GFN1-xTB (tight binding) predicts that rhodium metal [R-3m] has a lowest zone-centre optic mode frequency (negative when imaginary) of 73.90 1/cm. OFR2 gives the strontium rhodium boride SrRh2B2 [Fddd] a near-Fermi-level density of states (DOS, window half-width ≈ 0.2 eV) of 0.208 states/eV per atom. HSE06 predicts that Ga2B2AsP3 [Pm] has a volume of 16.1 Å^3/atom. PET-OMat-S (machine-learned potential) gives the lead cadmium tin selenide PbCdSn2Se4 [C2/m] a volume of 27.5 Å^3/atom. PBEsol gives the Pt-Ag-Cu compound PtAgCu3 [R3m] a lowest zone-centre optic mode frequency (negative when imaginary) of 50.05 1/cm. rev-vdW-DF2 gives Y2CSe [R-3m] a near-Fermi-level density of states (DOS, window half-width ≈ 0.4 eV) of 0.120 states/eV per atom. r2SCAN+D3(BJ) predicts that gallium(II) sulfide [R-3m] (applied [1-100]–[0001] shear of +1.12%) has an elastic strain energy of 0.126 meV/atom and a shear stress τ of 0.144 GPa. WC predicts that W3MoSi8 [P4/mmm] has a near-Fermi-level density of states (DOS, window half-width ≈ 0.4 eV) of 0.113 states/eV per atom. r²SCAN predicts that the Hf-Ti-Au compound HfTiAu2 [P4mm] (7.5 GPa) has a near-Fermi-level density of states (DOS, window half-width ≈ 0.2 eV) of 0.467 states/eV per atom and an average Fermi velocity of 4.736 10⁵ m/s. HSE06 predicts that Na3Cu2AuC6 [C2/m] has a theoretical bandgap of 2.07 eV. r²SCAN predicts that Zr2InC MAX phase [P6_3/mmc] has an E_form of -0.87 eV per atom. HSE06 gives the vanadium carbide V3C2 [R-3c] a theoretical bandgap of 0.00 eV. LDA gives α-titanium [P6_3/mmc] a volume of 16.1 Å^3/atom. In experiments on it, the volume is 17.66 Å³/atom (diffraction). HSE06 predicts that FrAgCu2TeSe [Cm] ((1,1) superlattice) has a theoretical bandgap of 2.35 eV. AM05 gives Pb5S2Se2Te [R3m] (remark: doubtful) a reciprocal of the direction-averaged inverse hole effective mass of 0.115 m_0. LDA predicts that the scandium indium aluminum nitride ScIn2AlN4 [R3m] (remark: doubtful) has a reciprocal of the direction-averaged inverse hole effective mass of 0.714 m_0.